First-principles data

crystal, space group, case, method, spectral position of the Mn(IV) ²E line [eV]
Al1 In1 Mg1 O4, Imma, -, "a hybrid's calculation of manganese's light (HSE06 ΔSCF on r2SCAN+U's structure, scaled to measurement)", 1.91
In1 Li1 O8 Te2, C2/c, ion: Mn4+, "a hybrid's calculation of manganese's light (HSE06 ΔSCF on r2SCAN+U's structure, scaled to measurement)", 1.85
cubic BZO, -, -, "a hybrid's calculation of manganese's light (HSE06 ΔSCF on r2SCAN+U's structure, scaled to measurement)", 1.85
Ag1 Ba3 O6 Sb1, R-3c, ion: Mn4+, "a hybrid's calculation of manganese's light (HSE06 ΔSCF on r2SCAN+U's structure, scaled to measurement)", 1.85
TaO(PO4), P4/nmm, ion: Mn4+, "a hybrid's calculation of manganese's light (HSE06 ΔSCF on r2SCAN+U's structure, scaled to measurement)", 1.60
Pb4Hf2Ta2O13, Imm2, ion: Mn4+, "a hybrid's calculation of manganese's light (HSE06 ΔSCF on r2SCAN+U's structure, scaled to measurement)", 1.79
MgScAlO4, P2/m, ion: Mn4+, "a hybrid's calculation of manganese's light (HSE06 ΔSCF on r2SCAN+U's structure, scaled to measurement)", 1.98
Ba5 O15 Ta4, P-3m1, ion: Mn4+, "a hybrid's calculation of manganese's light (HSE06 ΔSCF on r2SCAN+U's structure, scaled to measurement)", 1.80